First-principles data

| formula | space group | system | functional | result | experimental value |
|---|---|---|---|---|---|
| NdGaSi | I4₁md, no. 109 | (112) facet | r2SCAN+rVV10 | surface energy 1.18 J/m2 | - |
| Ta₂Te₃ | C2/m, no. 12 | (201̄) facet | r2SCAN+rVV10 | work function 4.82 eV | - |
| TmTa₂Fe₉ | R3̄m, no. 166 | - | DFT (r2SCAN) | volume 13.7 Å³/atom | - |
| Na3CaTbMo4O16 | P-1 | - | DFT (r2SCAN) | bulk modulus 51 GPa | - |
| w-AlN | - | - | G0W0 from r2SCAN | computed least direct gap by G0W0 with spin-orbit coupling 6.41 eV; computed excess of the least direct gap over the band gap by G0W0 with spin-orbit coupling 0.00 eV | - |
| L12 Cu₃Al | - | - | DFT (r2SCAN) | shear modulus 49 GPa; Young's modulus 132 GPa | Cu3Al (bcc, Im-3m): Young's modulus = 81.4 GPa (polycrystal, 873 K) |
| CNS2F5 | P-1 | - | r2SCAN+rVV10 | volume 14.4 Å³/atom | volume = 15.72 Å³/atom (diffraction) |
| GeMo₂O₈ | P2/c, no. 13 | (010) facet | DFT (r2SCAN) | surface energy 0.12 J/m2 | - |
| LiNiNbO₄ | P4₁22, no. 91 | - | hybrid DFT (HSE06) | computed least direct gap 4.76 eV; density 4.80 g/cm³; energy above competing phases 23 meV/atom | - |
| Ni3Mo2O8(TeO3) | C2/m | - | r2SCAN+U | computed band gap 2.96 eV | - |
| Sr₇Nb₆O₂₁ | R3̄, no. 148 | - | r2SCAN+rVV10 | density 5.59 g/cm³; energy above competing phases -2 meV/atom; cohesive energy 6.60 eV/atom; states at Fermi level 0.12 per eV per atom | - |
| monoclinic NbTe₂ | - | - | r2SCAN+D4 | net moment 0.00 μB/atom | - |